| Crystal | Space group | Case | Theory | Remark | Volume [A^3/atom] | measured |
|---|---|---|---|---|---|---|
| CoPt2 | Immm | - | r²SCAN | - | 14 | - |
| Cd1 Pb3 Te4 | Pmmm | - | HISS+SOC | - | 32 | - |
| Al1 Ir2 Mo1 | P4/mmm | - | HSE06 | - | 14 | - |
| wurtzite beryllium sulfide | P6$_{3}$mc | +1% biaxial strain in the (0001) plane | AM05 | - | 15 | - |
| As1 O6 Sb1 Sr1 | P312 | - | PET-OMAD-S+D3(BJ) (machine-learned potential) | - | 13 | - |
| Ag1 Au6 Li1 | Cmmm | - | PBEsol | doubtful: it relaxed to a cell whose proportions differ from the given one's by over 8% | 16 | - |
| Al1 Cu1 Rh1 Ti1 | F$\bar{4}$3m | - | AM05 | - | 14 | - |
| F1 Na1 O4 S1 Zn1 | C2/c | - | PBEsol+D3 | - | 11 | - |
| Al1 Ga2 N3 | Imm2 | +1% biaxial strain in the (001) plane | r²SCAN | - | 11 | - |
| Mo1 S1 Se3 V1 | P3m1 | - | HSE06+D3(BJ) | - | 18 | - |
| Al5 W1 | R32 | +1.2% uniaxial strain along [1-100] | HISS | - | 15 | - |
| α-titanium | - | +0.5% uniaxial strain along [11-20] | HSE06 | - | 17 | unstrained Ti (P63/mmc): volume 17.66 Å³/atom (diffraction) |